DFT results

DFT-PBE run on InGaPAs [I212121] finished: hole effective mass m_h* harmonically averaged over directions = 0.083 mₑ, Voigt–Reuss–Hill shear modulus = 35.56 GPa, Young's modulus (Voigt–Reuss–Hill average) = 89.20 GPa, Poisson's ratio (Voigt–Reuss–Hill average) = 0.254, empirically estimated Vickers hardness = 5.370 GPa
DFT-PBE run on trigonal Cd3STe2 [#164] finished: calculated density = 6.630 g cm⁻³, nearest-neighbor distance averaged over all atoms = 2.931 angstrom, cell length a = 4.169 angstrom, lattice constant c = 10.39 angstrom, mean distance d_avg of the 6 nearest atoms from the Cd site = 2.968 angstrom
DFT (LDA) run on chalcopyrite CuInSe2 [I-42d], +2.4% biaxial strain in the (100) plane finished: V/N = 24.3 Å³ per atom [expt.: unstrained CuInSe2 (I-42d): volume = 24.30 Å³/atom (293 K, diffraction)]
DFT-PBE run on cubic TiPbO3, optimized from Pm-3m input geometry finished: V/N = 12.6 Å³ per atom [expt.: TiPbO3 (P4mm): volume = 12.67 Å³/atom (158 K, diffraction)]
DFT (LDA) run on trigonal MnCl2 (manganese chloride) [#164] (remark: not the ground state) finished: highest spin moment of any atom = 4.745 μ_B
DFT-PBE run on cubic intermetallic Mg2CuCd [#225] finished: density of states within about 0.2 eV of the Fermi energy = 0.285 states/eV per atom, average Fermi velocity = 12.15 10⁵ m/s
Tersoff (force field) run on GeSi3 [R3m], +1% biaxial strain in the (0001) plane finished: V/N = 21.0 Å³ per atom
DFT-PBE run on tetragonal MnSc2S4Cl2 [#139] finished: net spin moment = 0.33 μB per atom
SevenNet-0 (machine-learned potential) run on monoclinic Hf2N2O [#15], biaxially strained by -3% in the (001) plane finished: E(ε) − E(0) = 25.18 meV per atom, mean in-plane normal stress in the tension-positive convention = -10.61 GPa
DFT-PBEsol run on δ-MgB2H8, biaxially strained by -1% in the (100) plane (remark: doubtful) finished: hole effective mass m_h* harmonically averaged over directions = 2.246 mₑ
PET-OMat-S (machine-learned potential) run on orthorhombic AgCuS (silver copper sulfide) [#63] finished: V/N = 18.9 Å³ per atom [expt.: volume = 18.00 Å³/atom (diffraction)]
rev-vdW-DF2 run on Ge3Ta5C5Sn3 [P3m1] finished: cell length a = 3.332 angstrom, lattice constant c = 29.58 angstrom, calculated density = 8.984 g cm⁻³, nearest-neighbor distance averaged over all atoms = 2.231 angstrom, shortest Ta–X distance (X in the first shell) = 2.042 angstrom, d_max from Ta to its first coordination shell = 2.756 angstrom
DFT-PBE run on orthorhombic Ru3Ni3P4 (ruthenium nickel phosphide) [#25], under uniaxial strain of +1.6% in the [001] direction finished: density of states within about 0.2 eV of the Fermi energy = 0.555 states/eV per atom, E(ε) − E(0) = 1.973 meV per atom, uniaxial stress σ (positive in tension) = 0.012 GPa
DFT-PBE run on TaInB4 [Pmmm] finished: N(E_F) = 0.254 states/eV per atom, Voigt–Reuss–Hill shear modulus = 83.82 GPa, Young's modulus (Voigt–Reuss–Hill average) = 220.2 GPa
mBJ run on tetragonal Ga3Al2N5 (gallium aluminum nitride) [#119], under uniaxial strain of +1% in the [100] direction finished: theoretical minimum direct energy gap = 3.342 eV [expt.: Al0.4Ga0.6N (alloy, wurtzite, P63mc): band gap = 4.22 eV (film, 295 K, optical transmission)]
rev-vdW-DF2 run on Ta2I2F11 [C2] finished: density of states within about 0.4 eV of the Fermi energy = 0.193 states/eV per atom
DFT-PBEsol run on B-type Gd2O3, biaxially strained by -2.4% in the (001) plane finished: highest spin moment of any atom = 6.780 μ_B, E(ε) − E(0) = 15.31 meV per atom, mean in-plane normal stress in the tension-positive convention = -7.116 GPa
MACE-MPA-0 (machine-learned potential) run on rhombohedral CaZnO2 (calcium zinc oxide) [#166] finished: Voigt–Reuss–Hill shear modulus = 33.68 GPa, Young's modulus (Voigt–Reuss–Hill average) = 93.21 GPa, energy difference ΔE with respect to the I41/amd phase = 13.79 meV per atom, Poisson's ratio (Voigt–Reuss–Hill average) = 0.384, longitudinal sound speed in the polycrystalline material = 6.138 km/s, polycrystalline shear wave velocity = 2.665 km/s
PET-OMAD-S+D3(BJ) (machine-learned potential) run on orthorhombic Ta2NiS5 (tantalum nickel sulfide) [#63], biaxially strained by +0.5% in the (010) plane (remark: without LO-TO splitting) finished: highest phonon wavenumber at q = 0 (without LO–TO splitting) = 411 cm-1 [expt.: Ta2NiS5 (Cmcm): highest zone-centre phonon = 393 cm⁻¹ (the highest Raman-active mode, by Raman scattering, on a single crystal)]
HSE06@PBE run on 1T-SnSe2 [P-3m1], +1.8% shear strain between [1-100] and [0001] finished: theoretical band-gap energy = 1.23 eV [expt.: unstrained SnSe2 (P-3m1): band gap = 1.02 eV]
DFT (LDA) run on cubic Ba4TiSn3O12 (barium titanium tin oxide) [#229] (remark: doubtful: it includes the strain energy of another functional's geometry) finished: ΔE_f = -2.86 eV per atom
DFT-PBE run on GaScO3 [R3c], -0.8% uniaxial strain along [11-20] (remark: doubtful) finished: hole effective mass m_h* harmonically averaged over directions = 2.027 mₑ
PET-OMAD-S (machine-learned potential) run on HfTiGe2 [R-3m] (remark: without LO-TO splitting) finished: highest phonon wavenumber at q = 0 (without LO–TO splitting) = 285 cm-1
PBE+U run on orthorhombic MgCuVO4 (magnesium copper vanadium oxide) [#63] finished: highest spin moment of any atom = 0.000 μ_B
DFT-PBE run on Hf5ZrN6 [C2/m] (remark: doubtful: it includes the strain energy of another functional's geometry) finished: ΔE_f = -1.69 eV per atom
DFT-PBEsol run on orthorhombic Nb2O5 (niobium oxide) [#65] finished: theoretical minimum direct energy gap = 2.175 eV [expt.: Nb2O5 (orthorhombic T-phase, Pbam): band gap = 3.42 eV (powder, UV-vis spectroscopy)]
DFT (LDA) run on rock-salt HfC [Fm-3m], +2.25% shear strain between [001] and [110] finished: lowest optical phonon frequency at Γ (imaginary shown as negative) = 449.7 cm-1
DFT-PBE run on hexagonal Sc5C3N [#186] (remark: doubtful: it includes the strain energy of another functional's geometry) finished: ΔE_f = -0.69 eV per atom
DFT-r2SCAN run on B1 CeN (remark: doubtful) finished: density of states within about 0.2 eV of the Fermi energy = 1.182 states/eV per atom
DFT-r2SCAN run on CrB-type AlHf finished: cell length a = 3.239 angstrom, cell parameter along the b axis = 10.80 angstrom, lattice constant c = 4.275 angstrom, calculated density = 9.122 g cm⁻³, nearest-neighbor distance averaged over all atoms = 2.741 angstrom [expt.: a = 3.253, b = 10.822, c = 4.28 Å (on the paper's own axes), density = 9.07 g/cm³ (Bf type, powder, X-ray density from cell)]
DFT-PBEsol run on orthorhombic GaInAsSb [#25], biaxially strained by +3% in the (001) plane, cell otherwise fixed finished: E(ε) − E(0) = 17.05 meV per atom, mean in-plane normal stress in the tension-positive convention = 3.066 GPa
DFT-PBE run on Pb2RuTiO6 [I4/m] (remark: doubtful: it includes the strain energy of another functional's geometry) finished: ΔE_f = -1.59 eV per atom